Calculations on tetragonal calcium platinum germanide CaPt2Ge2 (space group I4/mmm) with r2SCAN, from the optical spectrum yield a Drude plasma energy ħω_p of 5.61 eV.

Calculations on tetragonal barium niobium oxide BaNb4O6 (space group P4/mmm) with r2SCAN+rVV10, from the optical spectrum yield a Drude plasma energy ħω_p of 3.33 eV.

With r2SCAN+rVV10, from the optical spectrum, we obtain for orthorhombic SrGa3 intermetallic (space group Cmcm) (wavelength: 633, thickness: 10) a Drude plasma energy ħω_p of 4.45 eV.

Calculations on orthorhombic Na2CaPt intermetallic (space group Cmcm) with r2SCAN, from the optical spectrum yield a Drude plasma energy ħω_p of 3.71 eV.

With r2SCAN, from the optical spectrum, we obtain for tetragonal ordered W0.8Mo0.2 (space group I4/m) (wavelength: 633, thickness: 10) a Drude plasma energy ħω_p of 7.34 eV.

With r2SCAN+rVV10, from the optical spectrum, we obtain for tetragonal ZrSiS (zirconium silicon sulfide) (space group P4/nmm) a Drude plasma energy ħω_p of 2.65 eV. Experiment gives it a plasma energy of 3.17 eV (in the basal plane, 295 K, polarised reflectivity).

Calculations on tetragonal ClTe4ThY (space group I4mm) with r2SCAN+rVV10, from the optical spectrum yield a Drude plasma energy ħω_p of 4.45 eV.

With r2SCAN, from the optical spectrum, we obtain for FeB-type PtY (space group Pnma) a Drude plasma energy ħω_p of 3.87 eV.

Calculations on NaLi3Pt2 (space group P-6m2) with r2SCAN+rVV10, from the optical spectrum yield a Drude plasma energy ħω_p of 5.47 eV.

With r2SCAN, from the optical spectrum, we obtain for triclinic C7PSr2 (space group P-1) (wavelength: 633, thickness: 10) a Drude plasma energy ħω_p of 3.31 eV.

With r2SCAN, from the optical spectrum, we obtain for tetragonal GeMg2Pd4Si (space group P4/mmm) a Drude plasma energy ħω_p of 6.96 eV.

Calculations on hexagonal RbAu5 intermetallic (space group P6/mmm) with r2SCAN+rVV10, from the optical spectrum yield a Drude plasma energy ħω_p of 5.31 eV.